First-principles data

Q: What does r2SCAN give for Al4 C5 Zr2 [R-3m]?
A: The volume is 12.0 A^3/atom.
In experiments on Al4 C5 Zr2 (R3m), the volume is 11.86 Å³/atom (diffraction).

Task: estimate the LDA result for O3 Sn1 Zn1 [R32].
Answer: volume 11.2 A^3/atom

Task: estimate the r2SCAN result for P1 Sr1 [P6_3/mmc] (NiAs-type before relaxation).
Answer: volume 29.8 A^3/atom
Experimentally, P1 Sr1 (P-62m) has a volume of 28.14 Å³/atom (diffraction).

Task: estimate the r2SCAN result for Ge8 Ir6 Mo1 W1 [R3].
Answer: volume 15.5 A^3/atom

Q: What does PET-OMAD-S (machine-learned potential) give for Ge2 Ta1 [Pnma] (+0.5% strain applied along the [100] axis)?
A: The volume is 16.6 A^3/atom.
Experiment gives unstrained Ge2 Ta1 (P6222) a volume of 15.79 Å³/atom (diffraction).

Q: What does HSE06+D3(BJ) give for C6H6N2O2Te [P-1] (P = 1 GPa)?
A: The volume is 10.7 A^3/atom.

Q: What does PET-OMat-S (machine-learned potential) give for Al4 Cu1 Ge2 Sc1 [R-3m]?
A: The volume is 18.2 A^3/atom.

Q: What does OFR2 give for Ba1 K2 O4 Pt1 [I-4m2]?
A: The volume is 17.0 A^3/atom.

Task: estimate the HISS result for ReMoPAs3 [Cm].
Answer: volume 15.6 A^3/atom

Q: What does PET-MAD-S 1.6 (machine-learned potential) give for Ga4 Hg1 In1 Se8 [P-42m]?
A: The volume is 26.3 A^3/atom.

Task: estimate the PBEsol result for hexagonal GeO2 (-2% strain applied along the [0001] axis).
Answer: volume 13.5 A^3/atom
In the lab, unstrained GeO2 (P3121) shows a volume of 13.54 Å³/atom (298 K, diffraction).

Task: estimate the r2SCAN result for Al1 Co2 Fe4 Hf4 In3 Rh2 [Fmm2].
Answer: volume 14.9 A^3/atom

Task: estimate the PBEsol result for B2 CdO (P = 12 GPa).
Answer: volume 11.3 A^3/atom
In the lab, CdO (Fm-3m) at ambient pressure shows a volume of 12.95 Å³/atom (diffraction).

Task: estimate the r²SCAN+rVV10 result for Al1 Au2 Ga1 Ti2 [P-4m2].
Answer: volume 18.4 A^3/atom

Q: What does HSE06 give for O7 Sb2 Zn2 [C2/m] (+2.4% strain applied along the [001] axis)?
A: The volume is 14.7 A^3/atom.

Q: What does r2SCAN give for Mo3 Nb3 W1 [Fmm2] (-0.75% strain applied along the [010] axis)?
A: The volume is 16.6 A^3/atom.

Q: What does r²SCAN+D3(BJ) give for Ag1 C4 N3 [Ima2] (P = 2 GPa)?
A: The volume is 13.8 A^3/atom.

Task: estimate the PBEsol result for Ge2 Hf1 O8 Ti1 [I-4].
Answer: volume 9.8 A^3/atom

Task: estimate the HSE06 result for Ge2 La1 Pd1 Pt1 [I-4m2].
Answer: volume 19.4 A^3/atom

Task: estimate the PBEsol result for ordered Sn0.75Ge0.25O2 [C222].
Answer: volume 12.9 A^3/atom

Q: What does PBEsol give for B4 Hf1 Ti2 [Immm]?
A: The volume is 10.1 A^3/atom.

Q: What does r2SCAN give for Fe3 Ge2 La1 [P6_3/mmc] (spin-polarized, FM)?
A: The volume is 17.2 A^3/atom.

Q: What does GAM give for Al2 B2 P3 Sb1 [Cm]?
A: The volume is 17.4 A^3/atom.

Q: What does r2SCAN give for Co1 Fe1 Ta2 Zr2 [P42_12]?
A: The volume is 16.7 A^3/atom.